Computed values

Zr4CN3 (Pmmm) / MACE-MPA-0 (machine-learned potential) / bulk modulus B: 251 GPa
ordered ReW0.5Mo0.5O6 (P4mm), +0.8% biaxial strain parallel to (001) / DFT-PBEsol / εzz (z normal to the (001) plane): -0.491 %
SrAu2 (P6/mmm) / DFT-PBE / cell length a: 4.800 Å / c lattice constant: 3.938 Å / density: 10.18 g/cm3 / mean nearest-neighbor separation: 2.980 Å / shortest Au–X distance (X in the first shell): 2.771 Å / longest Au bond length in the first coordination shell: 2.771 Å
delta-TaN (Fm-3m) / DFT-PBEsol / density of states within about 0.2 eV of the Fermi energy: 0.368 states/eV per atom / total-energy difference E − E_P-62m: 288.4 meV/atom
Hg3AsSe4I (P63mc) / PBE+D3(BJ) / cell length a: 7.807 Å / c lattice constant: 9.756 Å / density: 7.220 g/cm3 / mean nearest-neighbor separation: 2.598 Å / shortest Se–X distance (X in the first shell): 2.441 Å / longest Se bond length in the first coordination shell: 2.686 Å [expt.: a = 7.705, c = 10.001 Å (single crystal, 293 K, single-crystal X-ray diffraction)]
ordered MoSe1.5Te0.5 (Pmn21) / PBE+D3(BJ) / atomic volume: 20.9 Å^3/atom
ZrTi2VSi4 (Pmm2) / DFT-PBEsol (remark: without LO-TO splitting) / maximum zone-center phonon frequency (no LO-TO splitting): 419 1/cm
tungsten trioxide (Pm-3m), -0.8% biaxial strain parallel to (111) / DFT-PBE / atomic volume: 14.0 Å^3/atom [expt.: unstrained WO3 (P21/c): volume 13.24 Å³/atom (diffraction)]
Ga2GeSiO7 (Cm) / DFT-PBEsol / average nearest-neighbor distance at the 6-coordinate Ga site: 2.078 Å
HfZrAs2P2 (Pm), +1.2% uniaxial strain along [100] / DFT-PBE / atomic volume: 18.0 Å^3/atom
AgCrTe2 (R3m), +1% biaxial strain in the (0001) plane / revPBE+U / magnetic moment: 0.75 μB per atom
SnZnO2 (Pm), at 2 GPa / DFT-HSE06 (remark: doubtful: the step to a band edge, which was taken from another method's bands, may not hold here) / computed bandgap: 0.49 eV
Ni2Cu3Co3 (P-6m2), lattice fixed to that of Ni2Cu3Al3 / DFT-PBE / mean nearest-neighbor separation: 2.378 Å / average first-shell bond length around the Co site: 2.574 Å
Zr2TiPdSi4 (Pm) / DFT-PBE / E_f: -0.63 eV atom⁻¹
tungsten ditelluride, freestanding sheet / revPBE / computed Eg^dir: 0.991 eV
ScGa3O6 (Cm), +2% biaxial strain parallel to (001) / DFT-PBEsol / cell length a: 12.79 Å / unit-cell parameter b: 3.172 Å / c lattice constant: 5.822 Å / density: 5.064 g/cm3 / mean nearest-neighbor separation: 1.887 Å / shortest O–X distance (X in the first shell): 1.835 Å
ordered MoS1.5Se0.5 (P-6m2) / HSE06@PBE / computed bandgap: 0.86 eV [expt.: MoS1.5Se0.5 (alloy, P63/mmc): optical gap 1.79 eV (1 layer, photoluminescence)]
Nb3TiN4 (P-6m2) / DFT-PBE / density: 7.449 g/cm3 / mean nearest-neighbor separation: 2.207 Å / cell length a: 2.948 Å / c lattice constant: 11.33 Å / average nearest-neighbor distance at the 6-coordinate Ti site: 2.188 Å
Ba2BiTaO6 (P21/c) / DFT-PBEsol / E_f: -2.49 eV atom⁻¹
InAl2As3 (P3m1), +2.4% [0001] uniaxial strain / DFT (LDA) (remark: without LO-TO splitting) / maximum zone-center phonon frequency (no LO-TO splitting): 359 1/cm
MgZn3O4 (P3m1), +3% uniaxial strain along [0001] / PBEsol0 / computed bandgap: 3.45 eV [expt.: Mg0.25Zn0.75O (alloy, wurtzite, P63mc): band gap 3.8 eV (film, 300 K, optical absorption)]
HfTi4V2N7 (R3m) / MACE-MPA-0 (machine-learned potential) / E_f: -1.55 eV atom⁻¹
BaLiTeF (P4/nmm), -2.4% biaxial strain parallel to (110) / PBE0@PBE / computed Eg^dir: 4.019 eV
ThC (Fm-3m), on the lattice of ThN / MACE-MPA-0 (machine-learned potential) / Voigt–Reuss–Hill shear modulus: 63.63 GPa / VRH Young's modulus: 172.0 GPa / C11: 316.2 GPa / C12: 131.4 GPa / C44: 49.37 GPa / Poisson's ratio (Voigt–Reuss–Hill average): 0.351
YScAlN3 (C2/m) / DFT-PBE (remark: doubtful: it includes the strain energy of another functional's geometry) / E_f: -1.61 eV atom⁻¹
ordered W0.25Mo0.75S2 (P-6m2) / PET-OMat-S+D3(BJ) (machine-learned potential) / atomic volume: 17.5 Å^3/atom
ordered Mg0.4Zn0.6O (Imm2), +1% biaxial strain parallel to (001) / DFT (LDA) / harmonic mean of the directional hole effective masses: 1.272 mₑ
ordered InTe0.5Se0.5 (R3m), at 4 GPa / PBE+D3(BJ) (remark: doubtful: the gap is so narrow that the bands may be inverted) / electron band mass: 0.06 mₑ
HgInGaTe4 (I-4), (001) in-plane biaxial strain of +2.25%, no out-of-plane cell relaxation / HSE06@PBE / computed Eg^dir: 1.104 eV
HfVSiO6 (P3m1), at 10 GPa / DFT (LDA) / magnetic moment: 0.11 μB per atom
Ta2WMo2 (I4mm) / EAM (force field) / atomic volume: 16.6 Å^3/atom
AlGaO3 (R3c), -0.5% [0001] uniaxial strain / DFT-PBEsol / cell length a: 4.898 Å / c lattice constant: 13.14 Å / density: 5.280 g/cm3 / mean nearest-neighbor separation: 1.885 Å / shortest O–X distance (X in the first shell): 1.877 Å / longest O bond length in the first coordination shell: 2.092 Å